DFT results

rev-vdW-DF2 run on tetragonal WRu₃Si₂ (P4/mmm, No. 123) (remark: doubtful: it includes the strain energy of another functional's geometry) finished: E_form = -0.37 eV/atom
MACE-MPA-0 (machine-learned potential) run on tetragonal AgNi₅Te₈ (I-4m2, No. 119), neutral Ag-on-Ni antisite (4-fold site), 28-atom cell, from the pure elements finished: defect formation enthalpy ΔHf = 0.33 eV
r2SCAN run on Pt3Cu2Al10 (I4/mmm), neutral Al vacancy (next to 4 Cu), 30-atom cell, from the pure elements finished: defect formation enthalpy ΔHf = 2.35 eV
r2SCAN run on orthorhombic RbLi₂BrCl₂ (Immm, No. 71) finished: volume = 24.5 Å³ per atom
rev-vdW-DF2 run on CaAl2S2Se2 (Cccm) finished: calculated largest energy gap near the Fermi level = 3.217 eV, calculated energy of the lowest unoccupied state relative to the highest occupied state = 3.217 eV
optB86b-vdW run on orthorhombic GeSeTe (I2₁2₁2₁, No. 24) finished: absorption edge at α = 10 μm⁻¹ = 1.431 eV, reflectance at 589 nm = 37.20 %, real part of the complex refractive index at 589 nm = 3.110, k at 589 nm = 1.707, real part of the complex refractive index at 193 nm = 1.392, k at 193 nm = 1.950
PBEsol run on CrMnAl2, (110) film, about 10 Å thick, with Ga for the outermost Al (remark: doubtful) finished: average nearest-neighbour interatomic distance = 2.399 Å, distance between the outermost atomic planes = 8.840 Å, nearest-neighbour separation between a substitutional atom and the host film = 2.584 Å
r2SCAN run on ScIr6Si4 (P-6m2), Bi substituting for Si (6-fold site), 1 in 12 finished: density of states within about 0.4 eV of the Fermi energy = 0.343 states/eV per atom
BEEF-vdW run on tetragonal LaRhGe (I4₁md, No. 109) finished: calculated E_gap = 0.00 eV
LDA run on orthorhombic ordered Ba₀.₅Sr₁.₅Si₃ (Amm2, No. 38) (remark: doubtful: it includes the strain energy of another functional's geometry) finished: E_form = -0.53 eV/atom
PBEsol run on thortveitite-type In2Ge2O7 (C2/m), Be substituting for In, 1 in 6 finished: substitution energy E_sub = 0.92 eV
HSE06 run on monoclinic Ba₂SiSe₂S₂ (P2₁/m, No. 11) finished: E_form = -1.70 eV/atom
HSEsol run on tetragonal Fe₄Pt (I4/m, No. 87), Zn substitutional on Pt, 1 in 5 finished: density of states within about 0.4 eV of the Fermi energy = 0.315 states/eV per atom, spin polarisation near the Fermi level = -28.12 %, total magnetic moment per cell = 61.44 Bohr magnetons, largest local magnetic moment (spin contribution) = 3.172 Bohr magnetons
PET-MAD-S 1.6 (machine-learned potential) run on Mg3Hf3Zr (P63/m), (0001) surface, 7.4 Å film finished: specific surface energy = 1.45 J/m²
r2SCAN+D3(BJ)-ATM run on cubic YRhPdZn (F-43m, No. 216), (110)-oriented surface, 11.4 Å film finished: density of states within about 0.2 eV of the Fermi energy = 0.407 states/eV per atom
HSE06 run on rhombohedral Sn₃Ge₂SiN₈ (R3m, No. 160), neutral N-site vacancy (site 4 of 4), 56-atom cell, from the pure elements (remark: doubtful: it includes the strain energy of another functional's geometry) finished: defect formation enthalpy ΔHf = 1.96 eV
r2SCAN+rVV10 run on MnPtSe4 (P2/m) finished: calculated E_gap = 0.00 eV
r2SCAN+SOC run on triclinic Hg₂Zn₅Se₂Te₅ (P1, No. 1), Al substitutional on Hg (next to 4 Te), 1 in 4 (remark: doubtful: it includes the strain energy of another functional's geometry) finished: substitution energy E_sub = 0.28 eV
PBEsol run on orthorhombic Be₈S₇O (Imm2, No. 44) finished: average electron effective mass = 0.62 m0
optB86b-vdW run on rhombohedral Sc₂CSe (R3m, No. 160), (11-20)-oriented surface, 5.6 Å film finished: calculated lowest direct band-gap energy E_dir = 0.815 eV
r2SCAN run on tetragonal HfIn₂ (P4/mmm, No. 123), Hg substitutional on In, 1 in 16 finished: unit cell dimension a = 3.100 Å, cell parameter along the c axis = 7.297 Å, average distance from the dopant site to its 9 nearest neighbors = 3.060 Å, ΔV_atom/V_atom = -0.475 %
HSE12s+SOC run on NbMoO4 (I-4m2), (100) surface, 6.0 Å film finished: calculated E_gap = 0.00 eV
vdW-DF2 run on trigonal Mg₂CoBr₆ (P-31m, No. 162), freestanding sheet, 1 layer finished: CBM depth below vacuum = 5.76 eV
PBEsol run on hexagonal ZrCuGa (P-6m2, No. 187), (11-20)-oriented surface, 6.2 Å film finished: WF = 4.31 eV
PBEsol run on TiO2-II (Pbcn), H substituting for O, 1 in 32 finished: total magnetic moment per cell = 0.975 Bohr magnetons, largest local magnetic moment (spin contribution) = 0.082 Bohr magnetons
HSE12s+SOC run on trigonal LaYCu₂Si₂ (P-3m1, No. 164), (11-20)-oriented surface, 6.2 Å film (remark: doubtful: the cells may differ in a second way, such as a distortion that only some of them made, so their differences needn't come from the stated change) finished: density of states within about 0.2 eV of the Fermi energy = 0.629 states/eV per atom
HSE06 run on hexagonal Zr₅ZnSn₃ (P6₃/mcm, No. 193), Ga substitutional on Sn, 1 in 12 (remark: doubtful: it includes the strain energy of another functional's geometry) finished: substitution energy E_sub = 0.43 eV
HSE06 run on tetragonal ordered W₀.₅Mo₀.₅ (P4/nmm, No. 129), (100)-oriented surface, 6.7 Å film finished: calculated E_gap = 0.00 eV
HSE06+D3(BJ) run on trigonal Sn₄S₃SeTe₄ (P3m1, No. 156) finished: density of states within about 0.4 eV of the Fermi energy = 0.160 states/eV per atom
PBEsol run on baddeleyite (ZrO₂), Pt substitutional on Zr, 1 in 8 finished: calculated largest energy gap near the Fermi level = 2.139 eV, calculated energy of the lowest unoccupied state relative to the highest occupied state = 2.139 eV [measured: undoped ZrO2 (P21/c): band gap = 5.5 eV]
BEEF-vdW run on monoclinic Fe₅Pt₂Ni₅ (C2/m, No. 12) finished: calculated E_gap = 0.00 eV
HSE06 run on chalcopyrite MgSiP2 (I-42d), Y substituting for Mg, 1 in 10 finished: calculated largest energy gap near the Fermi level = 1.900 eV, calculated energy of the lowest unoccupied state relative to the highest occupied state = 0.000 eV [measured: undoped MgSiP2 (chalcopyrite, I-42d): band gap = 2.34 eV (UV-vis-NIR transmittance)]